Formula & Symmetry & Case & Method & Remark & Result & lab value \\
\hline
Rb2CaZn2S4 & C2/m & (010) surface, 5.9 Å film & HSE & - & calculated lowest direct band-gap energy E$_{dir}$ 1.687 eV & - \\
BaBiS2F & P4/nmm & (100) surface, 8.4 Å film & r²SCAN+SOC & - & calculated lowest direct band-gap energy E$_{dir}$ 1.193 eV & - \\
tetragonal Cd$_2$Hg$_2$ZnS$_5$(100) surface & I$\bar{4}$m2, No. 119 & 6.1 Å thin film & HSE & - & calculated lowest direct band-gap energy E$_{dir}$ 2.185 eV & - \\
trigonal InAl$_3$As$_3$Sb & P3m1, No. 156 & - & N12-SX & - & calculated lowest direct band-gap energy E$_{dir}$ 1.186 eV & - \\
orthorhombic Ag$_2$GeSSe$_2$(100) surface & Cmc2$_1$, No. 36 & 18.2 Å thin film & r²SCAN & - & calculated lowest direct band-gap energy E$_{dir}$ 0.896 eV & - \\
SrHgO2 & R-3m & - & HSE & - & calculated lowest direct band-gap energy E$_{dir}$ 4.255 eV & - \\
tetragonal NaAlSe$_2$(100) surface & I4/mcm, No. 140 & 7.5 Å thin film & GW (G0W0@r²SCAN) & - & calculated lowest direct band-gap energy E$_{dir}$ 4.830 eV & - \\
orthorhombic Si$_4$C$_3$Ge(100) surface & Pmn2$_1$, No. 31 & 8.0 Å thin film & HSE & - & calculated lowest direct band-gap energy E$_{dir}$ 1.246 eV & - \\
rhombohedral PbSnSSe(10$\bar{1}$0) surface & R$\bar{3}$m, No. 166 & 3.6 Å thin film & HSE & - & calculated lowest direct band-gap energy E$_{dir}$ 1.463 eV & - \\
orthorhombic Ag$_2$HgSI$_2$(100) surface & Cmc2$_1$, No. 36 & 20.3 Å thin film & sX-LDA & - & calculated lowest direct band-gap energy E$_{dir}$ 2.271 eV & - \\
trigonal SrMg$_2$P$_2$(11$\bar{2}$0) surface & P$\bar{3}$m1, No. 164 & 8.6 Å thin film & HSE12s & - & calculated lowest direct band-gap energy E$_{dir}$ 2.190 eV & - \\
In2Ga2BAs5 & R3m & (11-20) surface, 6.0 Å film & r²SCAN & - & calculated lowest direct band-gap energy E$_{dir}$ 0.424 eV & - \\
orthorhombic CdZn$_4$S$_5$ & Imm2, No. 44 & - & HSE & - & calculated lowest direct band-gap energy E$_{dir}$ 2.896 eV & CdZn4S5 (alloy, F-43m): band gap = 3.25 eV (film, 190 nm, optical absorption) \\
monoclinic Pb$_4$SnSe$_5$(110) surface & C2/m, No. 12 & 8.1 Å thin film & DFT-LDA & - & calculated lowest direct band-gap energy E$_{dir}$ 0.926 eV & - \\
orthorhombic BiSbSe$_3$ & Pmn2$_1$, No. 31 & isolated sheet, 1-layer & r²SCAN+D4 & - & calculated lowest direct band-gap energy E$_{dir}$ 1.248 eV & - \\
tetragonal Ga$_2$PSb(110) surface & I$\bar{4}$2d, No. 122 & 4.1 Å thin film & HSE & - & calculated lowest direct band-gap energy E$_{dir}$ 2.276 eV & - \\
tetragonal LuAgTe$_2$(101) surface & P$\bar{4}$2$_1$m, No. 113 & 7.7 Å thin film & GGA-PBEsol & - & calculated lowest direct band-gap energy E$_{dir}$ 1.437 eV & - \\
triclinic BaV$_2$F$_{12}$ & P1, No. 1 & isolated sheet, 1-layer & HISS & - & calculated lowest direct band-gap energy E$_{dir}$ 5.830 eV & - \\
monoclinic GaAl$_4$As$_2$Sb$_3$(010) surface & Cm, No. 8 & 6.3 Å thin film & HISS+SOC & - & calculated lowest direct band-gap energy E$_{dir}$ 0.985 eV & - \\
monoclinic Sr$_2$AlGeAs(010) surface & P2$_1$/m, No. 11 & 12.8 Å thin film & optB88-vdW & - & calculated lowest direct band-gap energy E$_{dir}$ 0.216 eV & - \\
CsAgTeCl6 & P312 & (11-20) surface, 3.5 Å film & HSE & doubtful: a missing or small moment may come from starting with too little spin, or none & calculated lowest direct band-gap energy E$_{dir}$ 0.571 eV & - \\
monoclinic AgCdAlTe$_3$(010) surface & Cm, No. 8 & 4.4 Å thin film & HSE & - & calculated lowest direct band-gap energy E$_{dir}$ 2.792 eV & - \\
monoclinic Pb$_4$O$_2$SBr$_2$ & C2/m, No. 12 & isolated sheet, 2 ML & HSE12+SOC & - & calculated lowest direct band-gap energy E$_{dir}$ 2.691 eV; harmonic mean of the directional hole effective masses 0.947 m0 & - \\
InBiTe2 & R3m & (11-20) surface, 6.6 Å film & HSE & - & calculated lowest direct band-gap energy E$_{dir}$ 0.818 eV & - \\